Na₅LiF₆ in C2/m, -1.5% strain along [100], no Poisson relaxation / HSE06@PBE / calculated direct gap Eg,dir 8.557 eV
2H-copper indium oxide in P6₃/mmc, (0001) plane strained biaxially by -3%, remaining dimensions unchanged / DFT-PBEsol (remark: without LO-TO splitting) / highest Γ-point phonon frequency 763 cm^-1; vs measured: unstrained CuInO2 (3-layer polytype, R-3m): highest zone-centre phonon = 678 cm⁻¹ (powder, Raman)
Rb3Na2Br5 in I4/mmm / r2SCAN+D3(BJ) / me* 0.38 m0
NbWO4 in Cmmm, -2.4% biaxial strain in the (001) plane / DFT-PBE / a-axis lattice constant 6.868 Å / b-axis length 6.931 Å / lattice parameter c 2.865 Å / mass density 8.299 g/cm3 / mean nearest-neighbour distance 1.979 Å / minimum first-shell distance around W 1.947 Å
Pt₃Cu in P6̄m2 / PET-OMat-S (machine-learned potential) / ΔHf -0.05 eV atom⁻¹
MgZnSnO₄ in Imma, at 6 gigapascals / DFT-PBEsol / me* 0.29 m0
KTiSe₂ in R3m, under biaxial strain of -3% in the (0001) plane / DFT-PBEsol / volume 22.1 Å^3/atom
GaSb₃SeTe₅, 2D form / DFT-PBEsol (remark: doubtful) / ionization potential 4.89 eV